formula, symmetry, system, functional, remark, result, lab value
Sr₂B₂SiO₇, "P4̄2₁m, no. 113", -, r2SCAN, -, density 4.171 g cm⁻³; average nearest-neighbor distance ⟨dNN⟩ 1.662 Å; a-axis length 7.251 Å; length of lattice vector c 5.102 Å; average Sr-site bond length (8 nearest neighbors) 2.558 Å, -
Ca₃Sc₃Si₂TaO₁₄, "P321, no. 150", -, LDA, doubtful: it includes the strain energy of another functional's geometry, formation energy -3.58 eV/atom, -
HfTaSe₄, "P3̄m1, no. 164", -, r²SCAN+D3(BJ), -, density 7.947 g cm⁻³; average nearest-neighbor distance ⟨dNN⟩ 2.626 Å; a-axis length 3.620 Å; length of lattice vector c 12.43 Å; average Hf-site bond length (6 nearest neighbors) 2.637 Å, -
UNi5Si3, P4/mmm, -, HSE06, -, electronic density of states near the Fermi level (within about 0.2 eV) 0.366 states/eV per atom; spin polarisation of the electronic states near the Fermi level 0.80 %; max. atomic spin moment ms 1.982 Bohr magnetons, -
Zr₄C₂TeSe, "P6̄m2, no. 187", -, r²SCAN+rVV10, -, computed energy gap 0.00 eV, -
Fe3Cd2B2, Cmmm, -, PBEsol, -, average volume per atom 11.6 Å³ per atom, -
PbZn2SnTe4, Pmmm, -, LDA, -, computed energy gap 0.00 eV, -
Ti₄CoSe₈, "C2/m, no. 12", -, HISS, -, magnetic moment 0.14 μB/atom, -
InI₃, -, two-dimensional crystal, HSE06, -, average nearest-neighbor distance ⟨dNN⟩ 2.927 Å; thickness excluding van der Waals radii 3.383 Å; a-axis length 7.385 Å; average I-site bond length (2 nearest neighbors) 2.927 Å, -
Rb4BeAsP, R3m, -, mTASK, -, harmonic average of the effective mass of holes over crystal directions 2.733 m₀, -
Be₄CdTe₅, "I4̄m2, no. 119", -, MGGAC, -, energy at which optical absorption first reaches 10 per micrometre 3.944 eV; optical reflectivity at a wavelength of 589 nm 19.97 %; n at 589 nm 2.616; imaginary part of the refractive index at 589 nm 0.000; n at 193 nm 2.335; imaginary part of the refractive index at 193 nm 3.044, -
ZrIrNiSn, "R3m, no. 160", -1.2% uniaxial strain parallel to [112̄0], HSE06, -, electronic density of states near the Fermi level (within about 0.2 eV) 0.475 states/eV per atom; avg. Fermi velocity vF 5.103 10⁵ m/s, -
CeNi₂P₂, "I4/mmm, no. 139", biaxially strained by -0.8% in the (100) plane, r²SCAN-L, -, computed energy gap 0.00 eV, -
Mg₅BeNiSe₈, "Immm, no. 71", -, HSE06, -, computed energy gap 0.61 eV, -
Cd3PdGa3Sn2, P-62m, on the lattice of Mg3PdGa3Sn2, r2SCAN, doubtful, electronic density of states near the Fermi level (within about 0.2 eV) 0.427 states/eV per atom, -
BaSbSe2F, P21/c, -, rVV10, without LO-TO splitting, highest phonon wavenumber at q = 0 (without LO–TO splitting) 288 1/cm, -
Li₂BaSnSTeSe₂, "Cm, no. 8", -, HSE06, -, density 4.343 g cm⁻³; average nearest-neighbor distance ⟨dNN⟩ 2.583 Å; a-axis length 8.824 Å; b lattice parameter 9.937 Å; length of lattice vector c 6.655 Å; lattice parameter β (conventional cell) 129.7 degrees, -
La₂P, "I4/mmm, no. 139", -, MACE-MPA-0 (machine-learned potential), -, bulk modulus B 64 GPa, -
C₂₈H₁₂F₄N₄O₂S₂, "P1̄, no. 2", at p = 1 GPa, r²SCAN+D4, -, average volume per atom 10.3 Å³ per atom, "C28H12F4N4O2S2 (P-1) at ambient pressure: volume 11.58 Å³/atom (298 K, diffraction)"
C₈H₁₀INO, "P1̄, no. 2", -, SevenNet-0+D3(BJ) (machine-learned potential), -, bulk modulus B 14 GPa, -
Cu6Hf2TaAs6, P-31m, -, PBEsol, -, electronic density of states near the Fermi level (within about 0.4 eV) 0.352 states/eV per atom, -
In5GaN3As3, Cm, -, MACE-MPA-0 (machine-learned potential), -, average volume per atom 21.0 Å³ per atom, -
Cd4SSe3, Pmm2, -, r2SCAN, -, average volume per atom 27.9 Å³ per atom, -
rock-salt ZnO, Fm-3m, -0.75% uniaxial strain along [001], sX-LDA, -, computed energy gap 3.00 eV, unstrained ZnO (P63mc): band gap 3.2 eV (bulk)
Tl₂NiCl₅, "I4mm, no. 107", -, r2SCAN, -, harmonic average of the effective mass of holes over crystal directions 2.275 m₀; modulus of rigidity (Hill average) 3.04 GPa; Young's modulus (Voigt–Reuss–Hill average) 8.64 GPa; C11 25.30 GPa; C12 12.53 GPa; C13 15.15 GPa, -
CuGaTi₂O₆, "R3, no. 146", "(101̄0) in-plane biaxial strain of -3.6%, no out-of-plane cell relaxation", PBEsol, -, computed energy gap 0.99 eV, -
Cu₅Co₇, "P3m1, no. 156", in the Rh₅Co₇ lattice, HSE06, -, magnetic moment 1.15 μB/atom, -
LiSb₃O₄Cl₂, "Amm2, no. 38", -, PBEsol, -, bulk modulus B 56 GPa, -
Mg2Pb2S2TeSe, Pm, -, HSE06, -, formation energy -0.88 eV/atom, -
rutile SnO₂, "P4₂/mnm, no. 136", -, r2SCAN, -, bulk modulus B 208 GPa, "bulk modulus 200 GPa (cassiterite, isothermal)"
Fe2Pd9Bi, I4/mmm, at 10 GPa, r2SCAN, not the ground state, electronic density of states near the Fermi level (within about 0.4 eV) 0.613 states/eV per atom; spin polarisation of the electronic states near the Fermi level -41.00 %; max. atomic spin moment ms 3.588 Bohr magnetons, -
Sn2NiF6, P-3, spins ferromagnetic, rVV10, -, bulk modulus B 43 GPa, -